DFT results

1. Ag₇Cu in P4/mmm, no. 123, biaxial ε_∥ = +2%, (110) plane: vdW-DF-cx DOS within ~0.2 eV of E_F 0.284 states/eV per atom
2. ordered MnRu₂Si₀.₅Ge₀.₅ in P4/mmm, no. 123: hybrid DFT (HSE06) DOS within ~0.2 eV of E_F 0.447 states/eV per atom, spin polarization around the Fermi energy 81.73 %, arithmetic mean of the Voigt and Reuss shear moduli 138.5 GPa, Young's modulus (Voigt–Reuss–Hill average) 347.4 GPa, second-order elastic constant C11 428.1 GPa, second-order elastic constant C12 125.3 GPa
3. LaCu₂Ga₂ in P4/nmm, no. 129, at the lattice parameters of SrCu₂Ga₂: r2SCAN-L DOS within ~0.2 eV of E_F 0.608 states/eV per atom
4. ScMn₂Zn₄ in I4/mmm, no. 139: DFT (r2SCAN) (remark: not the ground state) DOS within ~0.2 eV of E_F 0.500 states/eV per atom, spin polarization around the Fermi energy -36.64 %, arithmetic mean of the Voigt and Reuss shear moduli 50.99 GPa, Young's modulus (Voigt–Reuss–Hill average) 128.7 GPa, second-order elastic constant C11 169.6 GPa, second-order elastic constant C12 65.00 GPa
5. Ca₂Pd₂GaSn₃ in Cm, no. 8, P = 0.5 GPa: DFT (r2SCAN) DOS within ~0.2 eV of E_F 0.341 states/eV per atom
6. MoHf₂Se₃Te₃ in P3m1, no. 156: vdW-DF-cx DOS within ~0.2 eV of E_F 0.294 states/eV per atom
7. TaAu₅ in P4/mmm, no. 123: DFT (r2SCAN) DOS within ~0.2 eV of E_F 0.424 states/eV per atom
8. TiIr4Ge3 in I4/mmm: DFT (r2SCAN) DOS within ~0.2 eV of E_F 0.781 states/eV per atom
9. Sr₂Au₄AgSn₃ in P4̄m2, no. 115, biaxial ε_∥ = +2%, (001) plane: DFT (r2SCAN) DOS within ~0.2 eV of E_F 0.334 states/eV per atom, energy difference ΔE with respect to the unstrained lattice 4.171 meV atom⁻¹, half-trace of the in-plane stress tensor (compression negative) 1.302 GPa
10. MgSc3Ni2 in P4/mmm: DFT-PBEsol DOS within ~0.2 eV of E_F 0.787 states/eV per atom
11. cubic Mn3Ga in Fm-3m: HISS DOS within ~0.2 eV of E_F 0.278 states/eV per atom, spin polarization around the Fermi energy -6.51 %, maximum site-projected spin moment 4.613 μ_B; vs observed: Mn3Ga (D0_22, I4/mmm): ordered moment 3.29 μB (for Mn, 2b site, total magnitude, tilted 21 deg from c-axis, neutron diffraction)
12. Y2Au6Al in C2/m: SG4 DOS within ~0.2 eV of E_F 0.412 states/eV per atom
13. Cu₃NS₄ in I4̄2m, no. 121: BEEF-vdW DOS within ~0.2 eV of E_F 0.386 states/eV per atom
14. La5TlSe4 in I4/m: DFT-PBEsol DOS within ~0.2 eV of E_F 0.488 states/eV per atom
15. RuFeNi₄ in Pmmm, no. 47: DFT-PBEsol DOS within ~0.2 eV of E_F 1.055 states/eV per atom, spin polarization around the Fermi energy -0.45 %, maximum site-projected spin moment 2.696 μ_B, μ_orb of the most magnetic element 0.057 μ_B
16. titanium monosulphide (TiS) in P6̄m2, no. 187, biaxial ε_∥ = +2.4%, (112̄0) plane: hybrid DFT (HSE06) DOS within ~0.2 eV of E_F 0.088 states/eV per atom
17. YFe₂C₂ in I4/mmm, no. 139: hybrid DFT (HSE06) DOS within ~0.2 eV of E_F 0.225 states/eV per atom
18. Y2AuCu in Fm-3m: rev-vdW-DF2 DOS within ~0.2 eV of E_F 0.572 states/eV per atom, mean magnitude of the group velocity on the Fermi surface 4.324 10⁵ m/s
19. CdAu2Ga in P63/mmc: MN12-L DOS within ~0.2 eV of E_F 0.204 states/eV per atom
20. NbIrCo₂ in Amm2, no. 38, -2% uniaxial strain parallel to [010]: DFT-PBEsol DOS within ~0.2 eV of E_F 0.806 states/eV per atom, energy difference ΔE with respect to the unstrained lattice 6.952 meV atom⁻¹, tension-positive uniaxial stress -8.743 GPa
21. CoCr₂Se₄ in C2/m, no. 12: vdW-DF-C09 DOS within ~0.2 eV of E_F 0.458 states/eV per atom, spin polarization around the Fermi energy 42.55 %, maximum site-projected spin moment 3.060 μ_B
22. Zr₂Mo₃Ni in R3̄m, no. 166: DFT (r2SCAN) DOS within ~0.2 eV of E_F 1.002 states/eV per atom
23. BaMn₂Ge₂ in I4/mmm, no. 139, biaxial ε_∥ = -2%, (001) plane: DFT (r2SCAN) DOS within ~0.2 eV of E_F 0.646 states/eV per atom, spin polarization around the Fermi energy -16.81 %, maximum site-projected spin moment 2.786 μ_B; vs observed: unstrained BaMn2Ge2 (I4/mmm): ordered moment 3.66 μB (for Mn, 2 K, neutron powder diffraction)
24. V₆MoFe in P4/mmm, no. 123, biaxial ε_∥ = +2.4%, (001) plane: v2-sregTM DOS within ~0.2 eV of E_F 1.064 states/eV per atom